Computed values

CoNiSi2 (cobalt nickel silicide) (space group Pmn2_1, orthorhombic) was studied in GGA-PBEsol, where its E_f equals -0.6 eV per atom. Within GGA-PBEsol, ordered AgIn0.5Ga0.5SeTe (space group C2, monoclinic) is found to have an E_f of -0.3 eV per atom. Within vdW-DF2, SrCdSn2O6 (strontium cadmium tin oxide) (space group R3, rhombohedral) is found to have an E_f of -2.0 eV per atom. Sr2ZnO2Br2 (space group C2/m, monoclinic) was studied in MACE-MPA-0 (machine-learned potential), where its E_f equals -2.3 eV per atom. Within GGA-PBEsol, LuAlSi2O7 (space group C2, monoclinic) is found to have an E_f of -3.1 eV per atom. Within HSE, SrLiAs (strontium lithium arsenide) (space group P-6m2, hexagonal) is found to have an E_f of -1.1 eV per atom. ScNiSn intermetallic (space group F-43m, cubic) was studied in rev-vdW-DF2, where its E_f equals -0.6 eV per atom. HgSnAs2 (space group I-42d) was studied in MACE-MPA-0 (machine-learned potential), where its E_f equals 0.0 eV per atom. Within r2SCAN+D3(BJ)-ATM, Pd2In intermetallic (space group R3m, rhombohedral) is found to have an E_f of -0.3 eV per atom. Experiment gives Pd2In (Pnma) a formation enthalpy of -181.2 kJ/mol (powder, 320 K, liquid-tin solution calorimetry). BaMgAs2 (barium magnesium arsenide) (space group P-6m2, hexagonal) was studied in MS2 (remark: doubtful: it includes the strain energy of another functional's geometry), where its E_f equals -0.8 eV per atom. Within PBEsol+D3(BJ), BeZn2Se2Te (space group P3m1) (remark: doubtful: it includes the strain energy of another functional's geometry) is found to have an E_f of -0.5 eV per atom. SrCaPt2Al intermetallic (space group Imm2, orthorhombic) was studied in rev-vdW-DF2 (remark: doubtful: it includes the strain energy of another functional's geometry), where its E_f equals -0.9 eV per atom. Within BLYP+D3, LuInO3 (lutetium indium oxide) (space group Imma, orthorhombic) (remark: doubtful: it includes the strain energy of another functional's geometry) is found to have an E_f of -2.6 eV per atom. Within GGA-PBEsol, NbRuPdCu (space group Pmmm) is found to have an E_f of -0.2 eV per atom. Within PET-MAD-S 1.6 (machine-learned potential), ScHfMo4 (space group F-43m) is found to have an E_f of -0.1 eV per atom. Within r²SCAN, MoWO3 (molybdenum tungsten oxide) (space group R3c, rhombohedral) is found to have an E_f of -1.8 eV per atom. C3Ge2Si (space group P3m1, trigonal) was studied in PET-OMat-S (machine-learned potential), where its E_f equals 0.2 eV per atom. Within r²SCAN, Cs2PtF4Cl2 (space group I4/mmm, tetragonal) is found to have an E_f of -2.1 eV per atom. Within r2SCAN-L, MgLuZn intermetallic (space group P-62m, hexagonal) is found to have an E_f of -0.3 eV per atom. KInP2S6 (space group Imm2, orthorhombic) was studied in vdW-DF3-opt1, where its E_f equals -0.6 eV per atom. Within rev-vdW-DF2, antimony pentaselenide (Sb2Se5) (space group Fdd2, orthorhombic) (remark: doubtful: it includes the strain energy of another functional's geometry) is found to have an E_f of 0.0 eV per atom. Within WC, PbN3Cl (space group P21/m) (remark: doubtful: it includes the strain energy of another functional's geometry) is found to have an E_f of -0.1 eV per atom. BaPt2Cu4 (space group I4/mmm) was studied in HSE, where its E_f equals -0.2 eV per atom. MgHfZn4 intermetallic (space group P6/mmm, hexagonal) was studied in rMS-RPBEl (remark: doubtful: it includes the strain energy of another functional's geometry), where its E_f equals -0.2 eV per atom. Within GGA-PBEsol, chalcopyrite copper indium diselenide (space group I-42d, tetragonal) is found to have an E_f of -0.4 eV per atom. Measurements on CuInSe2 (I-42d) find a formation enthalpy of -0.52 eV/atom. K2CdCl2Br2 (space group I4/mmm, tetragonal) was studied in GGA-PBEsol, where its E_f equals -1.6 eV per atom. Within SCAN+rVV10, ZrNiAl intermetallic (space group P6_3/mmc, hexagonal) is found to have an E_f of -0.6 eV per atom. Within r2SCAN+D3(BJ)-ATM, CaNb2O6 (space group C2/m) (remark: doubtful: it includes the strain energy of another functional's geometry) is found to have an E_f of -3.1 eV per atom. Experiment gives CaNb2O6 (Pbcn) a formation enthalpy of -2664 kJ/mol, or -3.068 eV/atom (powder, 298.15 K). Within PET-MAD-S 1.6 (machine-learned potential), LiThNS (space group R-3m) is found to have an E_f of -2.0 eV per atom. Within MACE-MPA-0 (machine-learned potential), LaRh2Zn4 intermetallic (space group I4/mmm, tetragonal) is found to have an E_f of -0.4 eV per atom. Within rVV10, CSbO3 (space group R-3m, rhombohedral) is found to have an E_f of -1.3 eV per atom. Within optB88-vdW, Tl2MnCl5Br (space group I4mm, tetragonal) (remark: doubtful: it includes the strain energy of another functional's geometry) is found to have an E_f of -1.2 eV per atom.